DFT results

compound; symmetry; functional; remark; theoretical band-gap energy [eV]; experimental value
MnCo2As; Cmcm, no. 63; DFT (r2SCAN); -; 0.00; -
TiVO4(NO3); Pcca, no. 54; r²SCAN+rVV10; -; 2.48; -
LaAuS; Cmce, no. 64; r²SCAN+rVV10; -; 0.00; -
CaYAlO4; I4mm; hybrid DFT (HSE06); -; 5.14; -
Sr3InRuO6; R-3c, no. 167; hybrid DFT (HSE06); -; 1.79; -
CsRbSc6In6(NO2)2F40; Pm, no. 6; GW (G₀W₀@r²SCAN); -; 7.90; -
NaAg5In2Ge2O10; C2/m; DFT (r2SCAN); -; 0.85; -
Cs2BiCu3F11; Cm; hybrid DFT (HSE06); -; 4.36; -
Mn3SiO8; C2/m, no. 12; hybrid DFT (HSE06); -; 2.39; -
SrLa2Re4O12; Pm, no. 6; r²SCANh; -; 2.16; -
Cu6InP3; P4/mmm; r²SCAN+rVV10; -; 0.00; -
Li4Mn3Cr(PO4)4; Pm, no. 6; hybrid DFT (HSE06); -; 3.75; -
CsCe(CN2)2; C2/c; DFT (r2SCAN); -; 1.08; -
AlPO4; Pna21, no. 33; hybrid DFT (HSE06); -; 7.53; AlPO4 (phase not stated): optical gap 8.1 eV
VPS3; Pnnm, no. 58; hybrid DFT (HSE06); -; 2.41; -
Al5N6; Imm2, no. 44; DFT (r2SCAN); -; 0.63; -
Rb3SmSb2; Ibam, no. 72; hybrid DFT (HSE06); 4f levels left out; 1.47; -
Zr4MoC5; R-3m, no. 166; DFT (r2SCAN); -; 0.00; -
PbHg2F6; Immm, no. 71; hybrid DFT (HSE06); -; 3.35; -
FeCoNi2B2; P-42m; DFT-PBEsol; -; 0.00; -
NiS; P-3m1, no. 164; r²SCAN+rVV10; -; 0.00; NiS (hexagonal NiAs-type, low-temperature phase, P63/mmc): band gap 0.15 eV (single crystal, optical reflectivity)
PdSiS3; Pmma, no. 51; HSE06 with spin-orbit coupling; -; 1.30; -
CaMnBeP2; P-3m1; DFT (r2SCAN); -; 0.83; -
gamma-LiBO2; -; GW (G₀W₀@r²SCAN); -; 10.83; LiBO2 (P21/c): optical gap 7.56 eV (vacuum-UV transmission cutoff)
MgVO2; C2/m, no. 12; r²SCAN+U; -; 2.15; -
BiNbO4; P63; DFT (r2SCAN); -; 3.72; BiNbO4 (Pnna): optical gap 3.08 eV (at an unstated temperature, by diffuse reflectance, on a polycrystal)
hyperkagome Na4Ir3O8; -; hybrid DFT (HSE06); -; 1.20; -
Mn2WO7; P21/c, no. 14; r²SCAN+U+rVV10; -; 1.58; -
Fe3Co2Ni; P-3m1, no. 164; r²SCAN+rVV10; -; 0.00; -
MgIn2SnO6; Pna21; r²SCAN+rVV10; -; 2.19; -
Ba3CS; P4/nmm, no. 129; DFT (r2SCAN); -; 0.00; -
ZrB3; C2/m, no. 12; DFT (r2SCAN); -; 0.00; -